Simulation summary

PBEsol predicts that zinc-blende CdTe (+3.6% biaxial strain in the (001) plane) has a calculated electronic band gap of 0.39 eV. Measurements on unstrained CdTe (zinc blende, F-43m) find a band gap of 1.5 eV.

r²SCAN predicts that tetragonal Co<sub>2</sub>IrMo [P4/mmm] (on the lattice of TaIrCo2) has a magnetization M of 0.38 μB/atom.

PBE gives tetragonal S<sub>4</sub>SnTi [I-4] a calculated E<sub>g</sub> (direct) of 1.181 eV.

r²SCAN gives WMoCuAl₅ [P4/mmm, No. 123] an E<sub>form</sub> of -0.24 eV/atom.

PBEsol predicts that Na2O [Fm-3m] has a V/N of 14.1 Å³/atom. In the lab, Na2O (Fm-3m) shows a volume of 14.25 Å³/atom (diffraction).

PBE+D3 gives tetragonal BaO2 [I4/mmm] an elastic modulus C<sub>33</sub> of 122.0 GPa, an elastic modulus C<sub>44</sub> of 23.73 GPa, a VRH Poisson's ratio of 0.276, an aggregate compressional wave velocity V<sub>P</sub> of 4.613 km s⁻¹, an aggregate shear-wave velocity V<sub>S</sub> of 2.567 km s⁻¹ and a Debye temperature from elastic constants of 328.9 K.

PBEsol predicts that rhombohedral CHf<sub>2</sub>N [R3m] has an E<sub>form</sub> of -0.97 eV/atom.

HSE06 predicts that tetragonal As<sub>2</sub>BGa [P-4m2] (+1.2% biaxial strain in the (001) plane) has a calculated E<sub>g</sub> (direct) of 1.399 eV.

SCAN gives rock-salt NaBr [Fm-3m] (-1% biaxial strain in the (110) plane) a V/N of 25.7 Å³/atom. Experiment gives unstrained NaBr (Fm-3m) a volume of 26.64 Å³/atom (diffraction).

r²SCAN predicts that L10 GaTi has a direction-averaged ρλ of 9.762 10⁻¹⁶ Ω m², a ρ<sub>0λ</sub> within the basal plane of 8.822 10⁻¹⁶ Ω m², a ρ<sub>0λ</sub> along c of 12.41 10⁻¹⁶ Ω m², a VRH Poisson's ratio of 0.241, an aggregate compressional wave velocity V<sub>P</sub> of 6.072 km s⁻¹ and an aggregate shear-wave velocity V<sub>S</sub> of 3.547 km s⁻¹.

PET-OMAD-S (machine-learned potential) predicts that ZnTe [F-43m] has a V/N of 28.0 Å³/atom. When ZnTe (F-43m) is measured, the volume is 28.22 Å³/atom (diffraction).

RPBE gives fluorite-type CoSi2 [Fm-3m] (-2% uniaxial strain along [001]) a V/N of 12.9 Å³/atom. Experimentally, unstrained CoSi2 (Fm-3m) has a volume of 12.87 Å³/atom (diffraction).

PBEsol predicts that rhombohedral CNNaO [R3m] (at 4 GPa) has a V/N of 12.6 Å³/atom. As measured, CNNaO (R3m) at ambient pressure has a volume of 13.93 Å³/atom (diffraction).

PBEsol predicts that tetragonal F<sub>2</sub>Zn (remark: without LO-TO splitting) has a highest optical phonon frequency at Γ of 508 1/cm. Measurements on it find a highest zone-centre phonon of 522 cm⁻¹ (rutile, single crystal, B2g, Raman).

PET-OMAD-S (machine-learned potential) predicts that Cu3Au-type TiZn<sub>3</sub> has an aggregate compressional wave velocity V<sub>P</sub> of 4.723 km s⁻¹, an aggregate shear-wave velocity V<sub>S</sub> of 2.632 km s⁻¹ and a Debye temperature from elastic constants of 359.4 K.

LDA predicts that alpha-AlH<sub>3</sub> (at 4.5 GPa) has a V/N of 7.1 Å³/atom. When AlH3 (Pnnm) at ambient pressure is measured, the volume is 9.52 Å³/atom (293 K, diffraction).